Within MACE-MPA-0 (machine-learned potential), Cr1 N1 [I4/mmm] is found to have a shear modulus (Hill average) of 37.92 GPa, a Young's modulus (Hill average) of 104.7 GPa, a Poisson's ratio (Hill average) of 0.380, a longitudinal speed of sound in a polycrystal of 5.564 km/s, a transverse speed of sound in a polycrystal of 2.447 km/s and an elastic Debye temperature of 400.6 K. In the lab, Cr1 N1 (Fm-3m) shows a Young's modulus of 400 GPa (298 K) and a Poisson's ratio of 0.22 (film). Within DFT-LDA, rocksalt LaAs [Fm-3m] is found to have a shear modulus (Hill average) of 46.33 GPa, a Young's modulus (Hill average) of 115.7 GPa, an elastic constant C11 of 184.4 GPa, an elastic constant C12 of 23.08 GPa and an elastic constant C44 of 31.40 GPa. zincblende GaSb [F-43m] was studied in GGA-PBE (remark: doubtful), where its shear modulus (Hill average) equals 26.93 GPa, its Young's modulus (Hill average) equals 67.30 GPa, its elastic constant C11 equals 70.88 GPa, its elastic constant C12 equals 31.71 GPa, its elastic constant C44 equals 33.34 GPa and its Poisson's ratio (Hill average) equals 0.249. Measurements on it find a shear modulus of 34.2 GPa (isotropic average of measured elastic constants), a Young's modulus of 76 GPa (sphalerite), a C11 of 88.42 GPa (zincblende, 298 K), a C12 of 40.4 GPa (ZnS type, single crystal, adiabatic), a C44 of 43.3 GPa (single crystal, 298 K, adiabatic) and a Poisson's ratio of 0.31 (zincblende). P4 Ta2 V1 W1 [P3m1] was studied in SevenNet-l3i5 (machine-learned potential), where its shear modulus (Hill average) equals 105.5 GPa, its Young's modulus (Hill average) equals 272.1 GPa, its elastic constant C11 equals 292.9 GPa, its elastic constant C12 equals 130.5 GPa, its elastic constant C13 equals 176.6 GPa and its elastic constant C33 equals 449.6 GPa. Co2 Fe3 Pd2 [R3m] was studied in EAM (force field), where its shear modulus (Hill average) equals 49.74 GPa, its Young's modulus (Hill average) equals 135.2 GPa, its elastic constant C11 equals 255.7 GPa, its elastic constant C12 equals 125.6 GPa, its elastic constant C13 equals 102.1 GPa and its elastic constant C33 equals 273.0 GPa. Within PBE+D3(BJ), HfSe2 [P63/mmc] is found to have a shear modulus (Hill average) of 18.74 GPa, a Young's modulus (Hill average) of 48.64 GPa, an energy relative to the octahedral (1T) structure of 176.9 meV/atom and a Poisson's ratio (Hill average) of 0.298. Within PET-OMat-S (machine-learned potential), Mo2 N4 W1 Zr1 [P-3m1] is found to have a shear modulus (Hill average) of 203.1 GPa, a Young's modulus (Hill average) of 498.6 GPa, an elastic constant C11 of 497.5 GPa, an elastic constant C12 of 174.8 GPa, an elastic constant C13 of 188.5 GPa and an elastic constant C33 of 679.8 GPa. Within SevenNet-0 (machine-learned potential), Ge1 Si1 W1 [Cm] is found to have a shear modulus (Hill average) of 50.09 GPa and a Young's modulus (Hill average) of 136.6 GPa.